Computed values

| Formula | Space group | Case | Functional | Result | measured |
|---|---|---|---|---|---|
| O₃SmTi | Pnma | - | DFT (r2SCAN) | bulk modulus K 192 GPa | - |
| Hf₂HgLuN₂ | P6₃/mmc | - | DFT (r2SCAN) | magnetic moment per atom 0.00 μB per atom | - |
| BaCa₂O₃ | P3̄m1 | (101̄1) surface | DFT (r2SCAN) | specific surface energy 0.64 J m⁻² | - |
| CuLiO | I4/mmm | - | DFT (PBEsol) | magnetic moment per atom 0.00 μB per atom | - |
| GeHf₂PtScSi | Cmcm | - | DFT (r2SCAN) | formation energy -0.95 eV/atom | - |
| Ag₂₄Br₈PoS₇ | P1̄ | - | r2SCANh | volume 23.3 Å³ per atom | - |
| Ag₅Sc | P6̄2m | - | DFT (r2SCAN) | bulk modulus K 99 GPa | - |
| antiperovskite CCo₃Mg | - | - | DFT (r2SCAN) | bulk modulus K 182 GPa | - |
| La₂RbTe₃ | P6₃/mmc | (0001) surface | r2SCAN+rVV10 | WF 1.38 eV | - |
| N₅Sc₄Zr | I4/mmm | (110) surface, slab: large | DFT (r2SCAN) | r²SCAN ΔE_ads(O) -0.40 eV | - |
| Fe₂O₁₀Se₃ | C2/c | - | r2SCAN+U | calculated minimum direct band gap 2.48 eV | - |
| Ga₄In₂O₉ | P3̄c1 | - | DFT (r2SCAN) | crystal density 6.77 g/cc; E_hull (compound itself excluded from the hull) 49 meV/atom; cohesive energy Ec 4.71 eV/atom | - |
| As₅CaGe₂Ni₉Rh₃ | Pm | - | DFT (r2SCAN) | crystal density 8.32 g/cc; E_hull (compound itself excluded from the hull) 108 meV/atom; cohesive energy Ec 4.47 eV/atom; density of states at the Fermi energy 0.67 per eV per atom | - |
| Hg₂Pd₅Y | I4/mmm | - | DFT (r2SCAN) | bulk modulus K 131 GPa | - |
| Ca₃CdO₄ | P3̄m1 | - | r2SCAN+rVV10 | formation energy -2.79 eV/atom | - |
| FePd₃ | P4/mmm | - | DFT (r2SCAN) | formation energy -0.14 eV/atom | FePd3 (Pm-3m): formation enthalpy = -63.99 kJ/mol (high-temperature direct synthesis calorimetry) |
| Pt7Ge | I4mm | (110) surface | DFT (r2SCAN) | specific surface energy 1.35 J m⁻² | - |
| ZnSi2N2 | Pbca | - | DFT (r2SCAN) | calculated energy band gap 0.54 eV | - |
| FeMg₃O₄ | I4/mmm | - | r2SCAN+U | crystal density 4.18 g/cc; E_hull (compound itself excluded from the hull) 14 meV/atom | - |
| Ag₁₆Cd₇MoSe₂₄Si₈Te₈ | Cm | - | r2SCAN+rVV10 | crystal density 5.67 g/cc; E_hull (compound itself excluded from the hull) 104 meV/atom; cohesive energy Ec 3.26 eV/atom; density of states at the Fermi energy 0.00 per eV per atom | - |
| BiAsO4 | P21/m | - | DFT (r2SCAN) | volume 14.9 Å³ per atom | BiAsO4 (P21/c): volume = 13.35 Å³/atom (diffraction) |
| Nb₂O₇Tl₂ pyrochlore | - | - | r2SCAN+rVV10 | magnetic moment per atom 0.00 μB per atom | - |
| KO₃RbSe | P3̄m1 | - | DFT (r2SCAN) | crystal density 3.51 g/cc; E_hull (compound itself excluded from the hull) -7 meV/atom; cohesive energy Ec 3.72 eV/atom | - |
| HfK₂MgS₄ | I4̄2m | - | r2SCAN+rVV10 | formation energy -1.64 eV/atom | - |